Task: estimate the GGA-PBEsol result for Hf3Ge [Pm-3n].
Answer: compression modulus 124 GPa

Task: estimate the PBEsol+D3 result for tetragonal Zn₃S₂Se [#119].
Answer: volume 19.6 A^3/atom

Q: What does RPBE give for fluorite-type NbH2 [Fm-3m] (-1.2% uniaxial strain along [001])?
A: The ab-plane ρ × λ is 7.763 10⁻¹⁶ Ω m² and the ρ × λ parallel to the c axis is 8.384 10⁻¹⁶ Ω m².

Task: estimate the vdW-DF-cx result for GaInN2 [P3m1].
Answer: volume 13.5 A^3/atom

Task: estimate the HSE06@PBE result for tetragonal ordered Ge₀.₅Si₀.₅C [#115] (-2% biaxial strain in the (100) plane).
Answer: calculated VBM–CBM gap 2.29 eV

Task: estimate the PET-OMAD-S (machine-learned potential) result for tetragonal ordered Sc₀.₇₅Al₀.₂₅N [#139].
Answer: compression modulus 214 GPa

Task: estimate the r²SCAN result for AgCuTi [P3m1].
Answer: Debye temperature from elastic wave velocities 245.2 K

Task: estimate the EAM (force field) result for cubic columbium [#229] (at 20 GPa).
Answer: volume 16.4 A^3/atom
In experiments on Nb (Im-3m) at ambient pressure, the volume is 18.07 Å³/atom (diffraction).